formula, symmetry, case, method, remark, result, lab value
Ba₂MnO₆Po, Fm-3m, "(110) slab, film 5.8 angstroms in thickness", DFT-r2SCAN, not the ground state, surface energy σ 0.9 J/m2, -
AlF₅Tl₂, Cmcm, "point defect In_Tl, 1/8 substitution", MACE-MPA-0 (machine-learned potential), doubtful, substitutional energy 0.4 eV, -
CuNb₂, -, "(001)-oriented film, roughly 9 Å in thickness, outermost Nb sites occupied by Cr", v2-sregTM, -, magnetization M 0.6 μ_B/atom, -
CaYIrZn, C2, -, DFT-HSE06, -, theoretical VBM–CBM gap 0.0 eV, -
SrSi2-type BaSi₂, -, -, r²SCAN+SOC, doubtful: it includes the strain energy of another functional's geometry, formation energy -0.4 eV/atom, "BaSi2 (Pnma): formation enthalpy = -140 kJ/mol (powder, Knudsen effusion vapour pressures)"
Y3VO7, C2221, "neutral Y vacancy (6-fold site), 44-atom cell, from the pure elements", DFT-HSE06, -, defect formation energy 14.2 eV, -
wurtzite InN, -, "point defect Cr_In, 1/24 substitution", DFT-r2SCAN, -, length of lattice vector a 3.533 Å; lattice constant c 5.709 Å; average nearest-neighbor distance at the 4-coordinate dopant site 1.903 Å; ΔV_atom/V_atom -1.054 %, -
inverse Heusler CoGeMn₂, F-43m, -, DFT-PBEsol, doubtful, length of lattice vector a 5.648 Å; crystal density 8.900 g/cm^3; average nearest-neighbor distance ⟨dNN⟩ 2.446 Å; minimum nearest-neighbour distance 2.446 Å, "a = 5.8 Å (polycrystal, powder XRD)"
MnAu2Zn, Fm-3m, "(110) surface, 6.6 Å film", optPBE-vdW, -, density of electronic states g(E) within roughly 0.2 eV on either side of the Fermi level 0.463 states/eV per atom; spin polarisation near the Fermi level -26.24 %; maximum spin magnetic moment on a single atom 4.051 μB, -
W2SSe3, P3m1, "Sb substituting for W (site 4 of 4), 1 in 12", DFT-HSE06, doubtful: it includes the strain energy of another functional's geometry, substitutional energy 5.2 eV, -
V3Cr2Ru, P4/mmm, "(101) surface, 8.3 Å film", DFT-r2SCAN, -, surface energy σ 3.4 J/m2, -
C₄Ta₄Ti₃V, P3m1, "point defect Hf_Ti (site 1 of 3), 1/12 substitution", DFT-r2SCAN, -, substitutional energy 0.1 eV, -